Crystal  Space group  System  Method  Theoretical band gap E$_g$ [eV]  experiment
CoSe$_2$  Pa-3, cubic  cell parameters taken from CoTe$_2$  DFT-HSE06  0.00  unstrained CoSe2 (Pa-3): band gap 0 eV (a metal, no gap)
ordered Al0.5In0.5GaO3  P-3m1  -0.75% biaxial strain in the (10-10) plane  DFT-PBEsol  1.96  -
Fe$_2$PCl  P4mm, tetragonal  [110] axis strained uniaxially by -2%  rev-vdW-DF2  0.00  -
VTa$_5$C$_6$  P-3m1, trigonal  -  revTPSS  0.00  -